Simulation summary

Q: What does DFT (LDA) give for HfTi₂VO₈ [C222, orthorhombic] (-0.8% (100) biaxial strain)?
A: The magnetization M is 0.1 μB per atom.

Task: estimate the r2SCAN+rVV10 result for Ba₂MnSO₆ [P4/mmm, tetragonal] (remark: not the ground state).
Answer: magnetization M 0.4 μB per atom

Q: What does DFT (r2SCAN) give for ErPdAs [F-43m]?
A: The magnetization M is 1.0 μB per atom.

Q: What does hybrid DFT (HSE06) give for LaCoPtSi₂ [P4/nmm, tetragonal] (in the ferromagnetic phase)?
A: The magnetization M is 0.2 μB per atom.

Q: What does DFT (PBEsol) give for Cr2CdC [Cm] (spins 120° spiral) (remark: doubtful)?
A: The magnetization M is 0.0 μB per atom.

Task: estimate the hybrid DFT (HSE06) result for CoAgNi6 [P2/m] (remark: doubtful: the cell isn't fully relaxed).
Answer: magnetization M 0.9 μB per atom

Q: What does v2-sregTM give for Hf5MoCo4 [P4/mmm] (+3% shear strain between [100] and [001])?
A: The magnetization M is 0.3 μB per atom.

Q: What does DFT (LDA) give for Mo₄MnGaSe₈ [F4̄3m, cubic] (-3% (111) biaxial strain) (remark: doubtful: the smearing may have much effect on the result)?
A: The magnetization M is 0.3 μB per atom.

Task: estimate the BEEF-vdW result for vanadium ditelluride [P6₃mc, hexagonal] (+0.75% (0001) biaxial strain) (remark: doubtful).
Answer: magnetization M 0.4 μB per atom

Q: What does mBEEF give for C15 TaCo₂?
A: The magnetization M is 1.0 μB per atom.

Q: What does DFT (PBEsol) give for Co₇Cu [Fm3̄m, cubic]?
A: The magnetization M is 1.4 μB per atom.

Q: What does DFT (LDA) give for MnRu₂PtNi₄ [P4/mmm, tetragonal] (in the MnFe₂PtNi₄ lattice)?
A: The magnetization M is 0.2 μB per atom.

As measured, FePt (P4/mmm) at ambient pressure has a net moment of 1.7 μB/atom.
Task: estimate the OFR2 result for fct iron platinum (at 4 GPa).
Answer: magnetization M 1.6 μB per atom

Task: estimate the DFT (PBEsol) result for BaCrMoO₆ [Cm, monoclinic].
Answer: magnetization M 0.2 μB per atom

Task: estimate the hybrid DFT (HSE06) result for Ag₂MnSiS₄ [I4̄2m, tetragonal] (120° spiral magnetic order).
Answer: magnetization M 0.0 μB per atom

Task: estimate the DFT (PBEsol) result for Co₆ZnGe [P4/mmm, tetragonal] (in the ferromagnetic phase).
Answer: magnetization M 1.0 μB per atom